DFT results

Calculations on a neutral Lu-on-Y antisite (site 1 of 2) in LaY2Lu3O9 (Cm) (30-atom cell) with DD-PBE0+SOC yield a calculated widest gap near the Fermi level of 5.915 eV and a calculated gap between filled and empty levels of 5.915 eV.
Calculations on Mg2CdZn2O5 (R-3m) with SCAN+rVV10 yield a calculated widest gap near the Fermi level of 2.045 eV and a calculated gap between filled and empty levels of 2.045 eV.
Calculations on Ni substituting for Ge in thortveitite-type Sc2Ge2O7 (C2/m) (1 in 8) with HSE06 yield a calculated widest gap near the Fermi level of 2.543 eV, a calculated gap between filled and empty levels of 2.543 eV, a net spin moment of the cell of 4 μB and a largest spin moment on one atom of 2.092 μB.
With HSE06, we obtain for Pb3O4 (Pbam) a calculated widest gap near the Fermi level of 1.880 eV and a calculated gap between filled and empty levels of 1.880 eV. As measured, Pb3O4 (P42/mbc) has a band gap of 2.1 eV (n-type).
Calculations on Bi substituting for Sr in Sr2SnO4 (P42/ncm) (1 in 8) with HSE06 yield a calculated widest gap near the Fermi level of 3.462 eV and a calculated gap between filled and empty levels of 0.000 eV. In the lab, undoped Sr2SnO4 (Cmce) shows an optical gap of 4.6 eV (roughly, at an unstated temperature, by optical absorption).
Calculations on a substitutional Ag impurity at the Au site (Ag_Au) in orthorhombic AuCs4H3 (Pmmm, No. 47) (1 in 4) with B3PW91 yield a calculated widest gap near the Fermi level of 2.468 eV and a calculated gap between filled and empty levels of 2.468 eV.
With HSE06, we obtain for orthorhombic Ga4PAs2Sb (Amm2, No. 38) a calculated widest gap near the Fermi level of 0.536 eV and a calculated gap between filled and empty levels of 0.536 eV.
Calculations on a substitutional Te impurity at the Br site (Te_Br) in monoclinic WCl3Br (C2/m, No. 12) (1 in 6) with HISS yield a calculated widest gap near the Fermi level of 1.289 eV, a calculated gap between filled and empty levels of 1.289 eV and a largest spin moment on one atom of 0.769 μB.
With HSE06, we obtain for a substitutional Ag impurity at the Cd site (Ag_Cd) in rhombohedral SnCdO3 (R32, No. 155) (1 in 6) a calculated widest gap near the Fermi level of 0.740 eV, a calculated gap between filled and empty levels of 0.000 eV, a net spin moment of the cell of 1.002 μB and a largest spin moment on one atom of 0.396 μB. Measurements on undoped SnCdO3 (Pnma) find a band gap of 3.0 eV (powder).
Calculations on monoclinic HgMgSe2 (P21/m, No. 11) with DD-r²SCANH yield a calculated widest gap near the Fermi level of 1.495 eV and a calculated gap between filled and empty levels of 1.495 eV.
Calculations on a substitutional Ag impurity at the Hg site (Ag_Hg) (site 2 of 4) in trigonal Hg2BeTe3 (P3m1, No. 156) (6.25% Ag) with HSE06 yield a calculated widest gap near the Fermi level of 0.478 eV and a calculated gap between filled and empty levels of 0.000 eV.
With MVS, we obtain for Au substituting for Cd (site 1 of 2) in MgCd3Se2Te2 (Cmm2) (1 in 12) a calculated widest gap near the Fermi level of 1.747 eV and a calculated gap between filled and empty levels of 0.000 eV.
With HSE06+D3(BJ), we obtain for rhombohedral Sc2GeSe4 (R3m, No. 160) a calculated widest gap near the Fermi level of 0.390 eV and a calculated gap between filled and empty levels of 0.390 eV.
With HSE06+D3(BJ), we obtain for monoclinic VO3 (C2/m, No. 12) (remark: doubtful) a calculated widest gap near the Fermi level of 1.968 eV.
With B1WC, we obtain for tetragonal PdSi3P4 (I-42m, No. 121) a calculated widest gap near the Fermi level of 1.121 eV and a calculated gap between filled and empty levels of 1.121 eV.
With HSE06, we obtain for a substitutional Sr impurity at the Cd site (Sr_Cd) in tetragonal CdCu2GeTe4 (I-42m, No. 121) (1 in 4) a calculated widest gap near the Fermi level of 0.784 eV and a calculated gap between filled and empty levels of 0.784 eV.
With MS1, we obtain for tetragonal Zn2Cd3Mg3S8 (P-4, No. 81) a calculated widest gap near the Fermi level of 2.723 eV and a calculated gap between filled and empty levels of 2.723 eV.
Calculations on monoclinic InScF4 (C2/c, No. 15) with HSE06 yield a calculated widest gap near the Fermi level of 3.838 eV and a calculated gap between filled and empty levels of 3.838 eV.
Calculations on a substitutional Cl impurity at the S site (Cl_S) (next to 3 Sn) in monoclinic Sn3ZrS4Se4 (C2/m, No. 12) (1 in 8) with HSE06 yield a calculated widest gap near the Fermi level of 0.580 eV and a calculated gap between filled and empty levels of 0.000 eV.
Calculations on a neutral interstitial O atom (O_i) in tetragonal SnGe2Si13 (P-42m, No. 111) (32-atom cell) with PBEsol yield a calculated widest gap near the Fermi level of 0.331 eV and a calculated gap between filled and empty levels of 0.331 eV.
With HSE12, we obtain for monoclinic Zn2CaRb2S4 (C2/m, No. 12) a calculated widest gap near the Fermi level of 3.901 eV and a calculated gap between filled and empty levels of 3.901 eV.
Calculations on a neutral Se-site vacancy (V_Se) (next to 1 In) in orthorhombic InLaOSe2 (Aem2, No. 39) (30-atom cell) with HSE06 yield a calculated widest gap near the Fermi level of 1.613 eV and a calculated gap between filled and empty levels of 1.613 eV.
Calculations on a neutral Ag vacancy in RbKAgP (Amm2) (32-atom cell) with PBEsol yield a calculated widest gap near the Fermi level of 0.999 eV and a calculated gap between filled and empty levels of 0.000 eV.
Calculations on monoclinic Sn2CaSrTe4 (P2/m, No. 10) with HSE06 yield a calculated widest gap near the Fermi level of 1.598 eV and a calculated gap between filled and empty levels of 1.598 eV.